Task: estimate the r2SCAN+D3(BJ) result for C6H14Se5 [C2] (at 3 GPa).
Answer: average volume per atom 11 Å3/atom

Task: estimate the r2SCAN result for CdSbP [C2, No. 5].
Answer: formation energy from the elements -0.1 eV/atom

Q: What does r2SCAN+rVV10 give for Ag2Sn3SiAs6 [P1, No. 1]?
A: The computed energy band gap is 0.0 eV.

Q: What does r2SCAN give for SnPt2SSe5 [P3m1] (remark: doubtful: it includes the strain energy of another functional's geometry)?
A: The formation energy from the elements is -0.4 eV/atom.

Task: estimate the PBEsol result for CaBiSe2Br [C2/m, No. 12] ((001) in-plane biaxial strain of +0.75%).
Answer: average volume per atom 30 Å3/atom

Q: What does HSE06 give for Ag3C [P6322] (on the lattice of Pd3C)?
A: The computed energy band gap is 0.0 eV.

Q: What does r2SCAN give for BaSr3Zr4O12 [P-42m, No. 111] ((001) in-plane biaxial strain of -0.5%)?
A: The conduction-band effective mass is 0.68 m0.

Q: What does PBEsol give for CaP2S4 [I4/m]?
A: The lowest optical phonon frequency at Γ (imaginary shown as negative) is -190.4 cm-1.

Q: What does PET-OMat-S (machine-learned potential) give for ScAgSn2Se4 [P1, No. 1]?
A: The G_VRH is 16.44 GPa, the Young's modulus (Voigt–Reuss–Hill average) is 44.14 GPa, the maximum phonon frequency at Γ (simulation cell) is 217.2 cm-1, the energy relative to the P2/m ordering is -23.69 meV/atom, the Poisson's ratio ν_H in the Hill approximation is 0.343 and the polycrystalline P-wave velocity is 3.441 km s⁻¹.

Q: What does PBEsol give for Pb3MgSe4 [I4/mmm, No. 139] (remark: doubtful: the gap is so narrow that the bands may be inverted)?
A: The directional harmonic mean hole mass ⟨1/m_h*⟩⁻¹ is 0.083 m0.

Q: What does HSE06 give for W2MoCo3 [Pmm2, No. 25] ((010) in-plane biaxial strain of +1.2%)?
A: The computed energy band gap is 0.0 eV.

Q: What does OFR2 give for NbW2Al6 [C222, No. 21]?
A: The average volume per atom is 16 Å3/atom.

Task: estimate the SevenNet-l3i5 (machine-learned potential) result for RbTlRuF6 [F-43m, No. 216].
Answer: formation energy from the elements -2.1 eV/atom

Q: What does r2SCAN+D3(BJ) give for TiPt2Se4Te2 [Cm, No. 8] (using the ZrPt2Se4Te2 cell parameters) (remark: doubtful: the gap is so narrow that the bands may be crossed or inverted)?
A: The computed energy band gap is 0.1 eV.

Experimentally, Cs2LiScCl6 (R-3m) has a volume of 27.66 Å³/atom (diffraction).
Task: estimate the r2SCAN result for Cs2LiScCl6 [Fm-3m, No. 225].
Answer: average volume per atom 27 Å3/atom

Q: What does PBEsol give for SrYLuF8 [C2/m]?
A: The formation energy from the elements is -4.1 eV/atom.

Task: estimate the HSE06+D3(BJ) result for C7H8N4O [P21, No. 4] (remark: doubtful: it relaxed to a cell whose proportions differ from the given one's by over 8%).
Answer: conduction-band effective mass 7.55 m0

As measured, Cu3AsS4 (Pmn21) has a volume of 18.27 Å³/atom (diffraction).
Task: estimate the BEEF-vdW result for Cu3AsS4 [P-43m].
Answer: average volume per atom 19 Å3/atom

Q: What does HSE06 give for CaPdSi [P21/c]?
A: The formation energy from the elements is -0.9 eV/atom.

Task: estimate the PET-OMAD-S (machine-learned potential) result for Li3Sc3Pd2PtSi3 [Imm2, No. 44].
Answer: average volume per atom 15 Å3/atom

Q: What does PBEsol give for K2TaBr6 [Fm-3m, No. 225] ((001) in-plane biaxial strain of +1.5%)?
A: The electronic density of states near the Fermi level (within about 0.2 eV) is 0.890 states/eV per atom, the strain energy E_s is 0.814 meV/atom and the mean biaxial stress (tension positive) is 0.271 GPa.

Q: What does PBEsol give for nickel molybdate [Cmcm, No. 63] (spin-parallel state)?
A: The net magnetization is 0.3 Bohr magnetons per atom.

Q: What does PBEsol give for Mn5Pd [P-62m, No. 189] (remark: without LO-TO splitting)?
A: The highest optical phonon frequency at Γ is 287 cm-1.

Q: What does PET-OMat-S (machine-learned potential) give for CeCo3B2 [P6/mmm, No. 191]?
A: The formation energy from the elements is -0.5 eV/atom.